formula	space group	case	observed	functional	remark	result
BiSb2Se3	P3m1	lattice fixed to that of BiSb2Te3	-	revPBE+D3(BJ)	doubtful	DOS within ~0.4 eV of E_F 0.143 states/eV per atom
Ba3Zr2HfO9	P-3m1	-	-	GGA-PBE	-	cell volume per atom 15.0 A^3/atom
InGa3P2As2	Amm2	-	-	PBE+D3(BJ)	-	formation enthalpy -0.31 eV/atom
ZnGeTi2O6	R3	-	-	GGA-PBE	-	formation enthalpy -2.24 eV/atom
Ge9C	Cm	-1.5% equibiaxial strain in (010)	-	r²SCAN	-	DOS within ~0.2 eV of E_F 0.064 states/eV per atom
Pt2AuAg	P2/m	-0.75% equibiaxial strain in (001)	-	PET-OMat-S (machine-learned potential)	-	cell volume per atom 16.4 A^3/atom
rutile-type SiO2	-	[100]–[001] shear strain: +2.4%	unstrained SiO2 (P42/mnm): optical gap 8.75 eV (single crystal, 290 K, optical absorption threshold)	GW (G₀W₀@PBE)	-	theoretical band-gap energy 8.51 eV
Mn3CuN	P-4m2	-	-	GGA-PBE	-	cell volume per atom 11.4 A^3/atom
Si-III	-	-	Si (Fd-3m): shear modulus 66.6 GPa (isotropic aggregate from single-crystal elastic data), Young's modulus 160 GPa (298 K), longitudinal speed of sound 9101 m/s, transverse speed of sound 5.33 km/s; Si (cubic, Fd-3m): Knoop hardness 1150 kgf/mm² (298 K); Si (diamond cubic, Fd-3m): Poisson's ratio 0.28 (300 K, (100) orientation)	GGA-PBEsol	doubtful	Hill shear modulus 61.25 GPa; Hill Young's modulus E_H 150.4 GPa; Poisson's ratio from the Hill-averaged bulk and shear moduli 0.228; empirically predicted hardness H_V 9.248 GPa; isotropic aggregate V_P 8.181 km/s; isotropic aggregate V_S 4.857 km/s
beta′-MoO3	-	-1% equibiaxial strain in (001)	unstrained MoO3 (P21/c): volume 13.34 Å³/atom (diffraction)	GGA-PBEsol	-	cell volume per atom 13.4 A^3/atom
CdSn2ZnO4	P4mm	under an applied pressure of 2 GPa	-	r2SCAN+rVV10	-	theoretical minimum direct band gap 1.316 eV
Ta5ZrC3Si3	Cm	-	-	GGA-PBE	doubtful: it includes the strain energy of another functional's geometry	formation enthalpy -0.46 eV/atom
Ag5In	Pmm2	-	-	PET-OMat-S (machine-learned potential)	-	Hill shear modulus 19.98 GPa; Hill Young's modulus E_H 55.10 GPa; Poisson's ratio from the Hill-averaged bulk and shear moduli 0.379; isotropic aggregate V_P 3.264 km/s; isotropic aggregate V_S 1.442 km/s; Debye temperature Θ_D from the average sound velocity 182.1 K
RuCoAl2	P21	-1.5% equibiaxial strain in (100)	-	LDA	-	cell volume per atom 12.3 A^3/atom
VPO4F	C2/c	-	-	PBE+U	-	lattice parameter along the a axis 7.224 Å; cell length b 7.403 Å; unit-cell parameter c 7.294 Å; lattice angle β of the conventional cell 117.7 °
Na2NbNO6	R32	-	-	MACE-MPA-0+D3(BJ) (machine-learned potential)	-	elastic tensor component C11 5.50 GPa; elastic tensor component C12 80.53 GPa; elastic tensor component C13 21.33 GPa; elastic tensor component C33 54.97 GPa; elastic tensor component C44 -71.72 GPa
ordered Ge0.25Si0.75O2	R3m	-	-	MACE-MPA-0 (machine-learned potential)	-	cell volume per atom 18.2 A^3/atom
Ga2AlBP4	Pm	-4.5% equibiaxial strain in (001)	-	PET-MAD-S 1.6 (machine-learned potential)	-	E(ε) − E(0) 52.34 meV atom⁻¹; average in-plane stress (σ_xx + σ_yy)/2 (tensile > 0) -10.91 GPa
Fe2PtNi9	P4/mmm	-	-	GGA-PBEsol	-	lattice parameter along the a axis 3.533 Å; unit-cell parameter c 10.54 Å; calculated density 10.54 g cm⁻³; mean nearest-neighbour (NN) spacing 2.455 Å
dolomite-type MgCdC2O6	R-3	-1.5% equibiaxial strain in (0001)	-	GGA-PBE	-	E(ε) − E(0) 3.545 meV atom⁻¹; average in-plane stress (σ_xx + σ_yy)/2 (tensile > 0) -3.325 GPa
TaMo2ReS8	P3m1	-	-	PBE+D3(BJ)	-	calculated density 6.432 g cm⁻³; mean nearest-neighbour (NN) spacing 2.413 Å; lattice parameter along the a axis 3.201 Å; unit-cell parameter c 23.72 Å; average nearest-neighbor distance at the 6-coordinate Ta site 2.446 Å
Ti2PtNiSi4	Pm	+1% equibiaxial strain in (001)	-	LDA	-	cell volume per atom 14.3 A^3/atom
LaCuOSe	P4/nmm	+2% biaxial strain in the (110) plane	-	BLYP	-	E(ε) − E(0) 4.756 meV atom⁻¹; average in-plane stress (σ_xx + σ_yy)/2 (tensile > 0) 1.970 GPa
Ge3Si5	Cm	+2% uniaxial strain along [100]	-	Tersoff (force field)	-	cell volume per atom 21.2 A^3/atom
CuPt-ordered GaP0.5As0.5	-	-	GaP0.5As0.5 (alloy, F-43m): smallest direct gap 2.04 eV (polycrystal, 1e+17 carriers per cm³, 300 K, electroreflectance)	GGA-PBEsol	-	theoretical minimum direct band gap 0.659 eV
TiAl	P-6m2	-1% equibiaxial strain in (0001)	-	LDA	-	cell volume per atom 15.5 A^3/atom
As8Te9	R-3m	-1% equibiaxial strain in (0001)	-	PBE+D3(BJ)	-	DOS within ~0.4 eV of E_F 0.186 states/eV per atom; E(ε) − E(0) 1.569 meV atom⁻¹; average in-plane stress (σ_xx + σ_yy)/2 (tensile > 0) -0.963 GPa
ordered Mg0.25Cd0.75S	Amm2	ε_[001] = -4.5%, uniaxial	-	LDA	-	cell volume per atom 23.2 A^3/atom
AlInGa2O6	P-3m1	-0.75% equibiaxial strain in (10-10)	-	GGA-PBE	-	cell volume per atom 10.9 A^3/atom
ordered TiSi0.5Ge0.5	C2/m	-1.2% equibiaxial strain in (010)	-	WC	-	DOS within ~0.2 eV of E_F 0.501 states/eV per atom
HgBe3S2Se2	Pmm2	-2% equibiaxial strain in (010)	-	HSE06@PBE	-	theoretical band-gap energy 2.32 eV
Al3As2Sb	Cm	-	-	SevenNet-l3i5 (machine-learned potential)	-	Debye temperature Θ_D from the average sound velocity 298.2 K